{"formula": "Ge₄Ir₂Pt", "sg": "R3̄m", "xc": "DFT (r2SCAN)", "atomic volume [Å3/atom]": 16.9}
{"formula": "Hg2Mn2STe3", "sg": "Pmmm", "xc": "hybrid DFT (HSE06)", "N(E) within ~0.2 eV of EF [states/eV per atom]": 0.177, "spin polarization near the Fermi level [%]": 15.81, "largest atomic spin magnetic moment [μ_B]": 4.583}
{"formula": "AlNbCN", "sg": "P-6m2", "xc": "DFT (r2SCAN)", "N(E) within ~0.2 eV of EF [states/eV per atom]": 0.372}
{"formula": "BaISe", "sg": "Immm", "case": "using the BaSeBr cell parameters", "xc": "rev-vdW-DF2", "calculated bandgap energy [eV]": 1.70}
{"formula": "FeMn₄Pd₄Pt", "sg": "P4mm", "xc": "DFT (PBEsol)", "remark": "not the ground state; without LO-TO splitting", "highest Γ-point phonon frequency [cm-1]": 284}
{"formula": "β-Be₃N₂", "case": "ε_biax = +3% in the (0001) plane, all other strains zero", "xc": "PET-OMAD-S (machine-learned potential)", "E(ε) − E(0) [meV atom⁻¹]": 21.65, "direction-averaged in-plane stress σip (positive for tension) [GPa]": 15.76}
{"formula": "AgAuCs₆Se₂", "sg": "P6̄m2", "xc": "DFT (PBEsol)", "calculated minimum vertical band gap [eV]": 1.738}
{"formula": "CoFe₅Ni", "sg": "Cm", "case": "ε_biax = -1.5% in the (100) plane", "xc": "DFT (PBEsol)", "net magnetization [μ_B/atom]": 2.15}
{"formula": "C6H8Cl6Cu2N4", "sg": "P-1", "case": "-1.6% biaxial strain in the (001) plane", "xc": "r²SCAN+D3(BJ)", "remark": "not the ground state", "longest Cl bond length in the first coordination shell [Å]": 2.699, "ε⊥ (normal to the (001) plane) [%]": 1.291}
{"formula": "chalcopyrite As₂SnZn", "sg": "I4̄2d", "case": "ε_biax = +0.75% in the (001) plane", "xc": "DFT (PBEsol)", "atomic volume [Å3/atom]": 25.2, "experiment": "unstrained As2SnZn (I-42d): volume = 25.04 Å³/atom (diffraction)"}
{"formula": "Cd₃S₂Te", "sg": "Cm", "case": "Cm ordered phase", "xc": "B1WC", "remark": "doubtful: it includes the strain energy of another functional's geometry", "ΔE vs. Imm2 order [meV atom⁻¹]": -0.010}
{"formula": "C₁₈H₂₄N₂O₄", "sg": "P1̄", "case": "at p = 2 GPa", "xc": "HSE06+D3", "a-axis lattice constant [Å]": 4.841, "lattice parameter b [Å]": 6.673, "c-axis length [Å]": 11.65, "ρ_calc [g/cc]": 1.491, "mean NN distance [Å]": 1.125, "shortest bond length from O to its first coordination sphere [Å]": 1.015, "experiment": "C18H24N2O4 (P-1): a = 5.226, b = 6.893, c = 12.162 Å (single crystal, 93 K, single-crystal X-ray diffraction, on the paper's own axes)"}